Simulation summary

Y3BiO4Se2 (space group Amm2, no. 38) by PBEsol => cell volume per atom 17.4 Å³ per atom
CaZrGeO5 (space group C2/c, no. 15), -1.6% equibiaxial strain in (001) by PBEsol => cell volume per atom 13.0 Å³ per atom
cesium aluminum sulfide (CsAlS2) (space group C2/c, no. 15), +0.8% uniaxial strain parallel to [010] by rev-vdW-DF2 => cell volume per atom 30.9 Å³ per atom
chromium chloride (CrCl3) (space group R-3c, no. 167) by LDA => cell volume per atom 18.5 Å³ per atom; vs measured: CrCl3 (P3212): volume 22.60 Å³/atom (diffraction)
scandium potassium telluride (ScKTe2) (space group P-42_1m, no. 113) by PBEsol => cell volume per atom 32.2 Å³ per atom
scandium indium gallium nitride (ScIn2Ga2N5) (space group Imm2, no. 44) by PBEsol => cell volume per atom 13.5 Å³ per atom
AlN (space group Fm-3m) by r2SCAN+rVV10 => cell volume per atom 8.2 Å³ per atom; vs measured: AlN (P63mc): volume 10.43 Å³/atom (diffraction)
rock-salt ScN (space group Fm-3m) by r²SCAN => cell volume per atom 11.4 Å³ per atom; vs measured: volume 10.94 Å³/atom (diffraction)
HfPt2Se5Te (space group P3m1, no. 156), -2.4% equibiaxial strain in (0001) by r2SCAN+D3(BJ) => cell volume per atom 23.3 Å³ per atom
calcium cadmium zinc telluride (CaCd2Zn2Te5) (space group R3m, no. 160) by r²SCAN => cell volume per atom 34.0 Å³ per atom
GeSi3O8 (space group Pmmm, no. 47) by PET-OMAD-S (machine-learned potential) => cell volume per atom 8.2 Å³ per atom
hafnium niobium platinum sulfide (HfNbPtS6) (space group P3m1, no. 156) by r2SCAN+rVV10 => cell volume per atom 20.3 Å³ per atom
lead magnesium tin sulfide (PbMgSnS3) (space group P3m1, no. 156) by vdW-DF2 => cell volume per atom 25.2 Å³ per atom
SbGaN2 (space group R3m) by r2SCAN-L (remark: doubtful: it relaxed to a cell whose proportions differ from the given one's by over 8%) => cell volume per atom 15.7 Å³ per atom
francium cesium bromide (FrCs3Br4) (space group Cmmm, no. 65) by HSE06 => cell volume per atom 50.4 Å³ per atom
Heusler GdCu2In by HSE06 => cell volume per atom 18.7 Å³ per atom; vs measured: volume 18.32 Å³/atom (diffraction)
Ge2CN4 (space group Aea2) by PBEsol => cell volume per atom 14.8 Å³ per atom
Hf2N (space group Pnnm) by r²SCAN => cell volume per atom 15.3 Å³ per atom
InAlBAs3 (space group Cm, no. 8) by PBEsol => cell volume per atom 20.9 Å³ per atom
In4PN2Sb (space group Pm, no. 6) by PBEsol => cell volume per atom 21.3 Å³ per atom
SrCaAuAg (space group F-43m) by HISS => cell volume per atom 27.7 Å³ per atom
Zr-Ir-Au-Al compound ZrIrAuAl (space group F-43m, no. 216) by r²SCAN => cell volume per atom 17.0 Å³ per atom
PdIrGeSi (space group P4mm, no. 99) by LDA => cell volume per atom 14.4 Å³ per atom
AlB2-type TaB2 (space group P6/mmm) by r²SCAN => cell volume per atom 9.1 Å³ per atom; vs measured: volume 8.81 Å³/atom (diffraction)